Calculated properties

formula, space group, case, functional, remark, result, experiment
CuAgSiSSe2, P21, -, r2SCAN0, doubtful: it includes the strain energy of another functional's geometry, "energy of mixing ΔE_mix (reference states: Cu2SiSSe2 and Ag2SiSSe2, both in space group Cmc21) 3.915 meV per atom", -
orthorhombic Sc-Mn-Ir-Sn compound Sc3Mn2IrSn3, "Amm2, #38", -, N12, -, magnetic moment 0.6 μ_B/atom, -
CuGePS, R3m, "(11-20) surface, 9.3 Å film", HISS, -, calculated energy gap 1.2 eV, -
orthorhombic CrGa2Sb2 (chromium gallium antimonide), "Ibam, #72", -, HSE06, -, electronic density of states near the Fermi level (within about 0.2 eV) 0.099 states/eV per atom; electron spin polarization in an energy window around E_F -21.73 %; largest atomic spin magnetic moment 2.477 Bohr magnetons, "CrGa2Sb2 (orthorhombic Iba2): ordered moment = 1.5 μB (ceramic, for Cr, SQUID magnetometry)"
hexagonal MoTe2 (molybdenum telluride), "P-6m2, #187", "isolated sheet, N = 4 layers", HISS, -, ionization potential (IP) 5.2 eV, "MoTe2 (P63/mmc): ionisation energy = 4.9 eV ((0001) face, photoemission)"
trigonal Nb2Se3 (niobium selenide), "P3m1, #156", -, HISS, -, electronic density of states near the Fermi level (within about 0.2 eV) 0.345 states/eV per atom, -
monoclinic Hf2ZrTaS8 (hafnium zirconium tantalum sulfide), "P2/m, #10", "neutral S vacancy defect (site 3 of 4), supercell of 24 atoms", HSE06+D3(BJ), -, electronic density of states near the Fermi level (within about 0.4 eV) 0.300 states/eV per atom, -
Ta5Te2 (tantalum telluride), -, "substitutional Sb impurity at the Ta site (next to 13 Ta and 1 Te) in a sheet, on 1 of 20 sublattice sites", r2SCAN+SOC, doubtful, workfunction 4.0 eV, -
tetragonal O2Pr2Te (101), "I4/mmm, #139", 3.8 Å slab, PBEsol+SOC, -, magnetic moment 0.8 μ_B/atom, -
rhombohedral Co-Al compound Co3Al4 (10-11), "R-3m, #166", 10.2 Å slab, PET-OMat-S (machine-learned potential), -, surface formation energy 2.0 J/m², -
Ni5Zn4In, P4/mmm, "neutral In-on-Ni antisite (site 3 of 3), 40-atom cell", r2SCAN, -, electronic density of states near the Fermi level (within about 0.4 eV) 0.437 states/eV per atom, -
tetragonal YCu4P2 (yttrium copper phosphide), "P42/mnm, #136", "(001) facet, 5.6 Å slab", HSE06, -, electronic density of states near the Fermi level (within about 0.2 eV) 0.250 states/eV per atom, -
orthorhombic AuLaOS, "Cmme, #67", -, PBEsol+D3, -, calculated widest DOS gap near the Fermi level E_F 0.954 eV; calculated E_gap (HOMO-LUMO) 0.954 eV, -
orthorhombic NbPdSi (niobium palladium silicide), "Pnma, #62", "(110) facet, 6.5 Å slab", r2SCAN, -, surface formation energy 2.3 J/m², -
Lu5Sc3C6, P1, -, HSE06, -, "hole effective mass (harmonic mean over directions) 0.225 m_e; modulus of rigidity (Hill average) 53.63 GPa; E_VRH 137.2 GPa; energy of mixing ΔE_mix (reference states: Sc4C3 and Lu4C3, both in space group I-43d) 16.32 meV per atom; Poisson's ratio from the Hill-averaged bulk and shear moduli 0.279; polycrystalline P-wave velocity 4.522 km s⁻¹", -
NaCl-type SSr (110), -, 8.4 Å slab, HISS, -, electron affinity χ 1.6 eV, -
triclinic Ba2Ru3O10 (barium ruthenium oxide), "P-1, #2", -, r2SCAN, -, unit-cell parameter a 5.577 Å; unit-cell parameter b 6.519 Å; c 6.591 Å, -
YZn4Ga2, Cmmm, "(110) surface, 3.9 Å film", PBEsol, -, workfunction 4.4 eV, -
tetragonal Cs4RuO4 (cesium ruthenium oxide), "I4/m, #87", "(100) facet, 17.0 Å slab", HSE06, not the ground state, largest atomic spin magnetic moment 1.172 Bohr magnetons, -
β-GaS, "P63/mmc, #194", "substitutional Zn impurity at the S site, on 1 of 16 sublattice sites", HSE06, -, calculated widest DOS gap near the Fermi level E_F 0.327 eV; calculated E_gap (HOMO-LUMO) 0.000 eV, "undoped GaS (beta polytype, hexagonal, P63/mmc): band gap = 2.59 eV (77 K)"
monoclinic La-Ni-Ga compound La2Ni2Ga (010), "C2/c, #15", 11.0 Å slab, vdW-DF-C09, -, electronic density of states near the Fermi level (within about 0.2 eV) 0.841 states/eV per atom, -
orthorhombic CuO3Si, "Pmma, #51", "substitutional As impurity at the O site (2-fold site), on 1 of 24 sublattice sites", PBEsol, not the ground state; doubtful: it includes the strain energy of another functional's geometry, energy of substitution 5.4 eV, -
monoclinic GaIn5P4Sb2, "Cm, #8", "neutral Sb-on-In antisite (site 3 of 5), 36-site supercell, all Δμ = 0 relative to the elemental phases", LDA, doubtful: it includes the strain energy of another functional's geometry, ΔE_f 1.6 eV, -
tetragonal Ir-Pd compound IrPd8 (001), "I4/mmm, #139", 7.7 Å slab, PBEsol, -, workfunction 5.3 eV, -
Pb3O4, P42/mbc, "Sb substituting for Pb (6-fold site), 1 in 12", HSE06, doubtful: it includes the strain energy of another functional's geometry, energy of substitution -1.6 eV, -
CaSn2Bi2, R-3m, "(10-11) surface, 11.6 Å film", r2SCAN, -, calculated energy gap 0.0 eV, -
rhombohedral GaIn3S3Se3, "R3, #146", "neutral Ga vacancy defect, 40-site supercell, all Δμ = 0 relative to the elemental phases", HSE06, doubtful: it includes the strain energy of another functional's geometry, ΔE_f 4.7 eV, -
L12 Fe3Ga, Pm-3m, "Ag substituting for Fe, 1 in 24", r2SCAN, -, unit-cell parameter a 3.667 Å; average distance from the impurity site to the 12 nearest atoms 2.650 Å; relative change in volume per atom 2.076 %, -
hexagonal Sc3AlN2 (scandium aluminum nitride), "P63/mmc, #194", "substitutional As impurity at the N site, on 1 of 16 sublattice sites", HISS, -, electronic density of states near the Fermi level (within about 0.4 eV) 0.248 states/eV per atom, -
Ca2Mg5Y, I4/mmm, -, PBEsol, -, electronic density of states near the Fermi level (within about 0.4 eV) 0.715 states/eV per atom, -
ReB2-type B2Ru (10-10), -, 10.0 Å slab, WC, -, workfunction 4.9 eV, -
monoclinic Pt-Pd compound PtPd5, "C2/m, #12", "neutral Pd vacancy defect (site 3 of 3), platinum-rich, 36 atoms/cell", r2SCAN, -, ΔE_f 1.3 eV, -